DFT results

Ru₄RhCo₃ (space group Pmm2)
functional: PBEsol
unit-cell edge length a: 2.635 angstrom
unit cell dimension b: 4.114 angstrom
cell parameter along the c axis: 9.024 angstrom
ρ: 11.61 g/cm3
mean NN distance: 2.542 angstrom
shortest center-to-vertex distance in the Co coordination polyhedron: 2.520 angstrom

Ru3Co2Ni (space group P-3m1)
functional: PET-OMat-S (machine-learned potential)
formation energy: 0.28 eV per atom

ordered Ga₁.₅Al₀.₅BN₃ (space group Cm)
functional: LDA
electron effective mass m*: 0.38 m0

GeSb2STe3, sheet, +3% uniaxial strain in its plane, at right angles to a shortest lattice vector, other dimensions held
functional: r2SCAN
calculated E_g (direct): 0.526 eV

H (space group I4/mmm), +2.4% axial strain along [001] at fixed cross-section
functional: PET-MAD-S 1.6+D3(BJ) (machine-learned potential)
energy relative to the unstrained structure: 0.165 meV/atom
uniaxial stress (tension positive): 0.107 GPa

ordered NaTa₀.₅Nb₀.₅O₃ (space group R3)
functional: PBE
remark: doubtful
hole effective mass (harmonic mean over directions): 4.687 m0

WMo₂ (space group Fmmm), -2% equibiaxial strain in (100)
functional: PBE
mean atomic volume: 15.5 Å³/atom

TaVO₅ (space group I4mm), in the TaNbO₅ lattice
functional: PBEsol+U
remark: doubtful: the gap is so narrow that the bands may be crossed or inverted
calculated E_g (direct): 0.090 eV

antifluorite Li₂S (space group Fm-3m)
functional: PBEsol
hole effective mass (harmonic mean over directions): 0.708 m0

Ca₃SnCl₈ (space group P3m1)
functional: LDA
remark: without LO-TO splitting
highest Γ-point phonon frequency: 296 cm⁻¹

PtSi2C2Sn (space group Imm2), -1% uniaxial strain along [100]
functional: PET-OMat-S (machine-learned potential)
energy relative to the unstrained structure: 1.304 meV/atom
uniaxial stress (tension positive): -2.949 GPa

AgZr2 (space group I4/mmm)
functional: rev-vdW-DF2
remark: doubtful: it includes the strain energy of another functional's geometry
formation energy: -0.12 eV per atom

cubic AlF₃, +0.75% equibiaxial strain in (111)
functional: r2SCAN
calculated energy gap: 8.50 eV
measured: unstrained AlF3 (R-3c): band gap = 11.0 eV (approximate value)

FePt2Ni (space group P4/mmm)
functional: r2SCAN
N(E) within ~0.2 eV of E_F: 0.556 states/eV per atom
spin polarization around the Fermi energy: -50.84 %
largest single-site spin moment (m_max): 3.451 Bohr magnetons

SnSi₂O₆ (space group C222), -1.6% equibiaxial strain in (001)
functional: PBEsol
calculated energy gap: 3.23 eV

K2NiO2 (space group I4/mmm)
functional: PBEsol
unit-cell edge length a: 3.918 angstrom
cell parameter along the c axis: 12.63 angstrom
ρ: 2.892 g/cm3
mean NN distance: 2.093 angstrom
shortest center-to-vertex distance in the K coordination polyhedron: 2.706 angstrom
d_max from K to its first coordination shell: 2.781 angstrom
measured: a = 3.953, c = 12.853 Å

ordered InSb₀.₂₅As₀.₇₅ (space group Cmmm)
functional: SevenNet-l3i5 (machine-learned potential)
remark: without LO-TO splitting
highest Γ-point phonon frequency: 126 cm⁻¹

AlPO4 (space group I-4), -0.75% biaxial strain in the (001) plane
functional: HSE06@PBE
calculated E_g (direct): 7.707 eV

MgZn₆O₇ (space group R3m)
functional: SevenNet-0+D3(BJ) (machine-learned potential)
isotropic shear modulus μ (Hill approximation): 36.31 GPa
VRH-averaged elastic modulus E: 99.86 GPa
C11: 201.4 GPa
C12: 107.7 GPa
C13: 91.99 GPa
C33: 214.9 GPa

SnRuAs₂ (space group R3m), pressurized to 0.5 GPa
functional: PBEsol
unit-cell edge length a: 4.024 angstrom
ρ: 6.531 g/cm3
mean NN distance: 2.429 angstrom
shortest center-to-vertex distance in the As coordination polyhedron: 2.355 angstrom
d_max from As to its first coordination shell: 2.649 angstrom
dilatation ΔV/V: -0.641 %

15R-SiC (space group R3m)
functional: LDA
mean atomic volume: 10.2 Å³/atom
measured: SiC (P3m1): volume = 10.34 Å³/atom (diffraction)

HfSe₂ (space group P-3m1), pressurized to 2 GPa
functional: LDA
mean atomic volume: 22.1 Å³/atom

cubic SrSnO₃, uniaxial strain ε = +1% along [001]
functional: rev-vdW-DF2
energy relative to the unstrained structure: 1.003 meV/atom
uniaxial stress (tension positive): 2.266 GPa

ordered Al₀.₅In₀.₅GaO₃ (space group P-3m1)
functional: GLLB-SC
remark: doubtful
hole effective mass (harmonic mean over directions): 2.344 m0